Simulation summary

r2SCAN+rVV10 gives hexagonal layered AlN with the atomic layers fixed flat (stress-free) an a of 3.290 Å and a lattice constant c of 4.133 Å. r2SCAN+rVV10 gives polar orthorhombic (Pca21) ZrO2 ((101) film at -1% biaxial strain) (remark: not checked against measurements) an a of 5.269 Å, a lattice constant b of 5.010 Å and a lattice constant c of 5.079 Å. PBEsol predicts that TiO2 (anatase, 8 f.u.) with Ga on 1 of the Ti sites and 1 Li in interstitial positions (lowest arrangement found, stress-free, space group P222, the ideal anatase cell's axes a ≤ b) (remark: not checked against measurements) has a lattice constant a of 3.797 Å, a lattice parameter b of 3.797 Å, a lattice parameter c of 9.522 Å, a formula-unit volume of 34.32 Å^3 and a maximum lattice angle deviation from 90° of 0.1 degrees. PBEsol predicts that ZrSi2-type LuGe2 has a lattice constant a of 3.9572 Å, a lattice parameter b of 15.2164 Å and a lattice parameter c of 3.8367 Å. r2SCAN+rVV10 gives RP-structured Sr4Ti3O10 (stress-free, space group Cmce, the ideal Ruddlesden-Popper cell's axes a ≤ b) (remark: its symmetry isn't settled) a lattice constant a of 3.893 Å, a lattice parameter b of 3.893 Å, a lattice parameter c of 28.077 Å and a formula-unit volume of 212.79 Å^3. r2SCAN predicts that ZrNiP2 (space group P4/nmm) has a lattice constant a of 3.596 Å and a lattice parameter c of 8.950 Å. r2SCAN+rVV10 gives o-HfO2 (Pca2₁, polar) ((001) film at -3% biaxial strain) (remark: not checked against measurements) an a of 5.074 Å, a lattice constant b of 4.868 Å and a lattice constant c of 5.147 Å. PBEsol predicts that (Zn, O)-codoped rock-salt Al0.75Sc0.25N with 8.33% of the cations replaced by Zn and 8.33% of the anions by O (stress-free, one quasi-random Al32Sc12Zn4N44O4 cell) (remark: not checked against measurements) has an a of 4.190 Å. PBEsol predicts that Co-doped polar orthorhombic Hf0.5Zr0.5O2 (Pca2₁) with Co on 3.12% of cation sites and charge-compensating vacancies on 1.56% of O sites (stress-free, one quasi-random Zr16Hf15CoO63 cell) (remark: not checked against measurements) has an a of 5.235 Å, a lattice constant b of 5.031 Å and a lattice constant c of 5.066 Å. PBEsol predicts that wurtzite AlN with Er on 16.7% of the cation sites (stress-free, one quasi-random Al40Er8N48 cell) (remark: not checked against measurements) has an a of 3.225 Å and a lattice constant c of 5.067 Å. r2SCAN+rVV10 gives w-Ga0.75Sc0.25N:B with B at 8.33% of cation sites (stress-free, one quasi-random Ga32Sc12B4N48 cell) (remark: not checked against measurements) an a of 3.247 Å and a lattice constant c of 5.127 Å. RPBE predicts that BaAg5 (space group P6/mmm) has a lattice constant a of 6.0159 Å and a lattice parameter c of 4.7154 Å. Measurements on it find a = 5.803, c = 4.612 Å (diffraction). LDA predicts that zinc blende Al0.67Sc0.33N doped with 8.33% Ga on the cation sites (stress-free, one quasi-random Al28Sc16Ga4N48 cell) has an a of 4.505 Å. r2SCAN+rVV10 predicts that NaCl-type Al0.75Sc0.25N with Gd substituting 16.7% of the cations (stress-free, one quasi-random Al28Sc12Gd8N48 cell) (remark: not checked against measurements) has an a of 4.372 Å. r2SCAN+rVV10 gives a perovskite SrTiO3 supercell of 8 formula units with 1 Ti replaced by Sr and 1 O removed (lowest arrangement found, stress-free, space group P1, pseudocubic axes a ≤ b ≤ c) (remark: not checked against measurements) a lattice constant a of 3.892 Å, a lattice parameter b of 3.948 Å, a lattice parameter c of 4.021 Å, a formula-unit volume of 61.79 Å^3, an average cation–anion–cation bond angle between linked octahedra of 163.6 degrees and a maximum lattice angle deviation from 90° of 0.3 degrees. r2SCAN gives Lu2NiSn6 (space group Cmmm) (axes a < c < b) a lattice constant a of 4.303 Å, a lattice parameter b of 22.418 Å and a lattice parameter c of 4.355 Å. In the lab, it shows a = 4.301, b = 22.278, c = 4.366 Å (diffraction, on the paper's own axes).